compound, space group, theory, cell volume per atom [Å³/atom], expt.
hexagonal MoW2Te2S4, "P-6m2, no. 187", r²SCAN+rVV10, 20.9, -
monoclinic Cs2HgN2O6, "C2/m, no. 12", r2SCAN, 21.1, -
MnInO3, P-1, r²SCAN+U, 11.6, -
tetragonal ZnAg2Mg, "I-4m2, no. 119", r2SCAN, 16.6, ZnAg2Mg (Fm-3m): volume 16.78 Å³/atom (diffraction)
tetragonal Al2CuNaSe4, "I-42m, no. 121", r2SCAN, 23.8, -
tetragonal Sn4Zn3ScSr2, "P-4m2, no. 115", r2SCAN, 25.6, -
Sr2PtGa3, P63/mmc, r2SCAN, 21.5, -
orthorhombic MgCaSi2, "Pnma, no. 62", r2SCAN, 21.0, -